DFT results

HfPd6Zn [P4/mmm] | HSE06 hybrid DFT | volume per atom: 15.3 Å^3/atom
trigonal Cd2Pd2MgBa [#164], on the lattice of BaMgPd2Zn2 | PET-OMAD-S (machine-learned potential) | lowest q = 0 optical phonon frequency ν_opt (minus sign if imaginary): 39.01 cm^-1
tetragonal PtNb2 [#140], at 12 GPa | DFT (PBEsol) | volume per atom: 16.5 Å^3/atom
YPd2Sn [Fm-3m], at 7.5 GPa | DFT (PBEsol) (remark: without LO-TO splitting) | ω_max(Γ): 192 cm^-1
tetragonal InY3 [#123] | DFT (PBEsol) | enthalpy of formation: -0.27 eV atom⁻¹
MgCd2SeSTe [Cm], +3% biaxial strain in the (001) plane | r2SCAN meta-GGA | computed band gap: 1.56 eV
monoclinic strontium tungsten oxide [#13] | PET-OMAD-S (machine-learned potential) (remark: without LO-TO splitting) | ω_max(Γ): 881 cm^-1; vs observed: SrWO4 (I41/a): highest zone-centre phonon 921 cm⁻¹ (room-temperature Raman scattering)
CsCoO2 [P4/nmm] | rev-vdW-DF2+U (remark: not the ground state; doubtful: it relaxed to a cell whose proportions differ from the given one's by over 8%) | total magnetic moment per atom: 1.00 μB/atom